DFT-PBE gives Ca2BiVO6 in I4/m, #87 a formation energy of -2.2 eV/atom. DFT (LDA) gives cubic BaVO3 (remark: doubtful) a magnetic moment of 0.1 μB/atom. DFT-PBE predicts that ZrTiSi2 in Pmmn, #59 has a density of states within about 0.2 eV of the Fermi level of 0.404 states/eV per atom. DFT-PBEsol predicts that TiSiO4 in C2, #5 (+1.5% biaxial strain in the (001) plane) has a lattice constant a of 5.682 Å, a lattice constant b of 9.842 Å, a lattice constant c of 8.942 Å, a density of 1.859 g/cm³, a mean distance to the nearest neighbour of 1.671 Å and a shortest distance from Ti to its first shell of neighbours of 1.799 Å. DFT-PBEsol predicts that HfVNbN3 in Imm2 (on the lattice of HfTiNbN3) has a density of states within about 0.2 eV of the Fermi level of 0.449 states/eV per atom. DFT-PBEsol gives Bi4PO4I in C2/m (+1.5% biaxial strain in the (001) plane, other dimensions held) (remark: doubtful: the gap is so narrow that the bands may be inverted) an electron effective mass of 0.13 m_e. DFT (r2SCAN) gives TaSiC2 in P3m1, #156 (P3m1 order with 38% unlike pairs) a density of states within about 0.4 eV of the Fermi level of 0.288 states/eV per atom. DFT-PBEsol predicts that SnPbGe2 in Pmm2, #25 (-0.8% biaxial strain in the (100) plane) has a lattice constant a of 4.322 Å, a lattice constant b of 4.379 Å, a lattice constant c of 6.302 Å, a density of 6.560 g/cm³, a mean distance to the nearest neighbour of 2.611 Å and a shortest distance from Pb to its first shell of neighbours of 2.710 Å. DFT (LDA) gives CuZnS2 in P-6m2, #187 (remark: doubtful: differences from other cells or methods may come from unequal k-meshes, smearings or other settings) a magnetic moment of 0.0 μB/atom. DFT (LDA) predicts that LaNi2Ge2 in I4/mmm, #139 (+0.5% uniaxial strain along [001]) has a volume of 17 Å³/atom. PET-MAD-S 1.6 (machine-learned potential) gives YPb2 in P6/mmm an elastic constant C44 of 10.66 GPa, a Poisson's ratio (Hill average) of 0.421, a longitudinal speed of sound in a polycrystal of 2.675 km/s, a transverse speed of sound in a polycrystal of 0.988 km/s and an elastic Debye temperature of 108.6 K. GFN1-xTB (tight binding) predicts that Ga5AlP3As3 in Pmm2, #25 (-2% uniaxial strain along [001]) has an energy relative to the unstrained cell of 1.633 meV/atom and a uniaxial stress, positive in tension of -1.117 GPa. DFT-PBEsol gives Zr4VC5 in R-3m, #166 (-1.5% biaxial strain in the (0001) plane) a lattice constant a of 3.189 Å, a lattice constant c of 39.74 Å, a density of 6.775 g/cm³, a mean distance to the nearest neighbour of 2.255 Å, a shortest distance from V to its first shell of neighbours of 2.156 Å and a longest distance from V to its first shell of neighbours of 2.156 Å. WC predicts that lithiophilite (LiMnPO4) (remark: not the ground state) has a magnetic moment of 0.7 μB/atom. DFT-PBE predicts that hexagonal close-packed Os (at 5 GPa) has a density of states within about 0.2 eV of the Fermi level of 0.581 states/eV per atom and a mean Fermi velocity of 8.108 10⁵ m/s. DFT-PBE gives PtCo3SiGe3 in Pm, #6 a density of 9.297 g/cm³, a mean distance to the nearest neighbour of 2.357 Å, a lattice constant a of 5.376 Å, a lattice constant b of 3.354 Å, a lattice constant c of 6.122 Å and a β of the conventional cell of 90.73 °. PET-MAD-S 1.6 (machine-learned potential) gives In2Ga3AlSb6 in Pmm2 (+1.2% biaxial strain in the (100) plane) an energy relative to the unstrained cell of 2.597 meV/atom and a mean in-plane stress, positive in tension of 1.104 GPa. MACE-MPA-0 (machine-learned potential) gives NiFe in C2/m, #12 a volume of 11 Å³/atom. When NiFe (P4/mmm) is measured, the volume is 11.49 Å³/atom (diffraction). DFT-PBEsol gives LaScS3 in Pnma (-1.5% biaxial strain in the (010) plane) a longest distance from La to its first shell of neighbours of 3.314 Å and a strain normal to the (010) plane of 1.243 %. r2SCAN+SOC gives Hf3ZrTi2N6 in P-1, #2 (+1.6% biaxial strain in the (001) plane) a density of states within about 0.4 eV of the Fermi level of 0.370 states/eV per atom. MACE-MPA-0 (machine-learned potential) gives L12 Pt3Ni in Pm-3m, #221 a shear modulus (Hill average) of 75.51 GPa, a Young's modulus (Hill average) of 205.0 GPa, an elastic constant C11 of 311.6 GPa, an elastic constant C12 of 204.6 GPa, an elastic constant C44 of 95.11 GPa and a Poisson's ratio (Hill average) of 0.358. DFT-PBEsol gives W3MoO12 in Pmm2, #25 (+1.5% biaxial strain in the (100) plane, other dimensions held) (remark: doubtful) an electron effective mass of 0.23 m_e. GFN1-xTB (tight binding) predicts that GeSi7C8 in Pm (on the lattice of SnSi7C8) has an electron effective mass of 0.53 m_e. BLYP gives Ti5NbC3N3 in Cm, #8 a calculated band gap of 0.0 eV. PET-OMat-S (machine-learned potential) gives Co2Ru3Al5 in Cmmm, #65 a volume of 13 Å³/atom. DFT-PBEsol predicts that Sc3InAlN5 in R3m, #160 (+2% biaxial strain in the (0001) plane) has a lattice constant a of 3.202 Å, a lattice constant c of 37.98 Å, a density of 5.122 g/cm³, a mean distance to the nearest neighbour of 2.219 Å, a shortest distance from N to its first shell of neighbours of 2.143 Å and a longest distance from N to its first shell of neighbours of 2.335 Å. Tersoff (force field) predicts that GeSi7 in P-43m (-0.75% biaxial strain in the (001) plane) has an energy relative to the unstrained cell of 1.130 meV/atom and a mean in-plane stress, positive in tension of -1.138 GPa. PBE+D3(BJ) gives WTaSe3Te in Imm2, #44 a calculated band gap of 0.0 eV. DFT-PBE gives Ti3W9Al4 in C2, #5 (+1.6% biaxial strain in the (001) plane) a density of states within about 0.4 eV of the Fermi level of 0.732 states/eV per atom, an energy relative to the unstrained cell of 10.82 meV/atom and a mean in-plane stress, positive in tension of 6.919 GPa. DFT-PBEsol gives MgSnO3 in R32, #155 (+1.2% uniaxial strain along [11-20]) a lattice constant a of 5.255 Å, a lattice constant c of 14.15 Å, a density of 5.579 g/cm³, a mean distance to the nearest neighbour of 2.046 Å, a shortest distance from O to its first shell of neighbours of 2.040 Å and a longest distance from O to its first shell of neighbours of 2.218 Å. DFT-PBEsol predicts that RhCu in P-6m2 has a density of states within about 0.2 eV of the Fermi level of 1.408 states/eV per atom, a mean Fermi velocity of 2.767 10⁵ m/s, a spin polarisation near the Fermi level of -9.11 % and a largest spin moment on one atom of 0.211 μB. PBE+D3(BJ) gives Bi2TaSe3 in P3m1, #156 a formation energy of -0.3 eV/atom.